DFT results

Formula; Symmetry; Case; Method; Remark; V/N [A^3/atom]; experimental value
CoZnSn2O6; R3; -; HISS; -; 11; -
Al3Sc2YN6; P-3m1; -; PBEsol; -; 10; -
PtMn3; Pm-3m; -; HISS; doubtful; 16; -
Hg3CdSeTe3; R3m; -; Stillinger-Weber (force field); -; 32; -
Ni5Sb; Cmmm; -; HISS; -; 12; -
Ca2Si3GeO10; P-1; -; rigid-ion Morse (force field); -; 11; -
InGa2AsSb2; P3m1; -; LDA; -; 28; -
RbCs3Te2; P-4m2; -; vdW-DF3-opt1; -; 55; -
Ba3HfTi2P6; C2/m; -; HSEsol+SOC; -; 23; -
GeSi3; R3m; under biaxial strain of +0.8% in the (0001) plane; PET-OMAD-S (machine-learned potential); -; 21; -
In7AlN4P4; P3m1; -; r2SCAN-L; -; 20; -
Sn2TiHfC4; P3m1; under biaxial strain of -1% in the (11-20) plane; r2SCAN; -; 15; -
HfAgCsF6; P312; -; HSE06; -; 23; -
IrTi5; Cmmm; -; PBEsol; -; 16; -
rock-salt quicklime; Fm-3m; under biaxial strain of -1% in the (111) plane; r2SCAN; -; 14; unstrained CaO (Fm-3m): volume = 13.97 Å³/atom (293 K, diffraction)
CdAu2SiS3Te; Cm; -; r2SCAN+SOC; -; 24; -
GaInNiZr6; P-6; -; r2SCAN; -; 21; -
VHf2S2Se3Te; Cm; -; rVV10; -; 24; -
InAg2; C2/c; -; r2SCAN+rVV10; -; 18; -
AgSrSi3; I4mm; under biaxial strain of +2.4% in the (110) plane; r2SCAN-L; -; 20; -
Au2CuY; P4/mmm; -; HSE06; -; 19; -
Mg3BaTe4; Pm-3m; -; WC; -; 32; -
Na2La4Ta2S11O; P1; -; MACE-MPA-0+D3(BJ) (machine-learned potential); -; 22; -
Pd3Ag2AuO6; P2/m; -; LDA; -; 13; -
HgCd3Te4; Amm2; -; PET-MAD-S 1.6 (machine-learned potential); -; 37; -
ZnMg4S5; R3m; -; vdW-DF2; -; 23; -
Sc2CuAuTe4; I-42m; -; HSE06; -; 32; -
zirconium titanate; C2; -; r2SCAN; -; 13; -
cotunnite hafnia; -; under biaxial strain of -2.4% in the (001) plane; r2SCAN+SOC; -; 10; unstrained HfO2 (P21/c): volume = 11.53 Å³/atom (diffraction)
Pd5Ta; Cmmm; -; HSE06; -; 15; -
rock-salt hafnium monocarbide; Fm-3m; uniaxial strain ε = +1% along [110]; PBEsol; -; 12; -
GaAgPH; P3m1; -; HSE06; -; 16; -